{"compound": "CsTlGe2Br6", "space_group": "R3m", "method": "HSEsol", "theoretical energy gap [eV]": 1.4}
{"compound": "HfTi4Te10", "space_group": "P-3m1", "method": "r2SCAN+D4", "theoretical energy gap [eV]": 0.0}
{"compound": "NaCd2InTe4", "space_group": "I-42m", "method": "HSE06", "theoretical energy gap [eV]": 1.7}
{"compound": "ScTi2H4", "space_group": "Fd-3m", "method": "PBEsol", "theoretical energy gap [eV]": 0.0}
{"compound": "LiBeH3", "space_group": "Cc", "method": "r2SCAN", "theoretical energy gap [eV]": 4.5}
{"compound": "LaBS3", "space_group": "Pna21", "method": "HSEsol", "theoretical energy gap [eV]": 3.4, "expt.": "band gap 3.18 eV"}
{"compound": "johannsenite (CaMnSi2O6)", "method": "r2SCAN", "theoretical energy gap [eV]": 3.0}
{"compound": "PrAgGa", "space_group": "Imm2", "method": "r2SCAN", "remark": "4f levels left out", "theoretical energy gap [eV]": 0.0}
{"compound": "Sr3Lu9O15N", "space_group": "Pm", "method": "HSE06", "theoretical energy gap [eV]": 4.1}
{"compound": "Ta4AlC3", "space_group": "P63/mmc", "method": "r2SCAN", "theoretical energy gap [eV]": 0.0, "expt.": "band gap 0 eV (β, metallic, no gap)"}
{"compound": "KSn2As2", "space_group": "P63/mmc", "method": "r2SCAN", "theoretical energy gap [eV]": 0.0}
{"compound": "Ca2ZnN2", "space_group": "I4/mmm", "method": "evGW0", "theoretical energy gap [eV]": 2.0, "expt.": "band gap 1.6 eV (crystalline Ca2ZnN2, powder)"}
{"compound": "LiRu4ZnP4", "space_group": "Cmmm", "method": "r2SCAN", "theoretical energy gap [eV]": 0.0}
{"compound": "Cd3Tl2Sb3", "space_group": "C2/m", "method": "HSE06", "theoretical energy gap [eV]": 0.4}
{"compound": "Cs2AgWCl6", "space_group": "Fm-3m", "method": "r2SCAN+rVV10", "theoretical energy gap [eV]": 1.5}
{"compound": "Tl2BeF4", "space_group": "P-3m1", "method": "HSE06", "theoretical energy gap [eV]": 5.0}
{"compound": "K4ZnP2", "space_group": "R-3m", "method": "HSE06", "theoretical energy gap [eV]": 1.6}
{"compound": "RbAgC2", "space_group": "P4/mmm", "system": "start: r²SCAN", "method": "GW (G₀W₀@r2SCAN)", "theoretical energy gap [eV]": 4.6}
{"compound": "ScSiBO5", "space_group": "C2/c", "method": "r2SCAN", "theoretical energy gap [eV]": 4.6}
{"compound": "BaPbHgF6", "space_group": "P-6", "method": "PBE0", "theoretical energy gap [eV]": 5.2}
{"compound": "LiGeP", "space_group": "R3m", "method": "rev-vdW-DF2", "theoretical energy gap [eV]": 0.7}
{"compound": "DyI3", "space_group": "P-31m", "method": "HSE06", "remark": "4f levels left out", "theoretical energy gap [eV]": 3.6}
{"compound": "BaZrSi3O9", "space_group": "P-6c2", "method": "r2SCAN", "theoretical energy gap [eV]": 5.4}
{"compound": "NaCaP", "space_group": "F-43m", "method": "HSE06", "theoretical energy gap [eV]": 2.6}
{"compound": "LiBeBO3", "space_group": "Cc", "method": "r2SCAN", "theoretical energy gap [eV]": 7.5}
{"compound": "Cs2AgIBr2", "space_group": "Pnma", "method": "HSEsol", "theoretical energy gap [eV]": 3.9, "expt.": "band gap 3.53 eV (powder, UV-vis absorption)"}
{"compound": "KCuHf(CN2)3", "space_group": "P63", "method": "r2SCANh", "theoretical energy gap [eV]": 2.9}
{"compound": "defect chalcopyrite HgAl2Te4", "system": "start: r²SCAN", "method": "GW (G₀W₀@r2SCAN)", "theoretical energy gap [eV]": 2.3}
{"compound": "Ba7BrClF12", "space_group": "P-6", "method": "GW (G₀W₀@r2SCAN)", "theoretical energy gap [eV]": 9.0}
{"compound": "K2TlLa3Se6", "space_group": "C2/m", "method": "DD-r2SCANH with spin-orbit coupling", "theoretical energy gap [eV]": 3.2}
{"compound": "Tl2Hg3Se3S", "space_group": "Cc", "method": "HSE06", "theoretical energy gap [eV]": 1.9}
{"compound": "RaBaPb", "space_group": "Pnma", "method": "r2SCAN+rVV10", "theoretical energy gap [eV]": 0.2}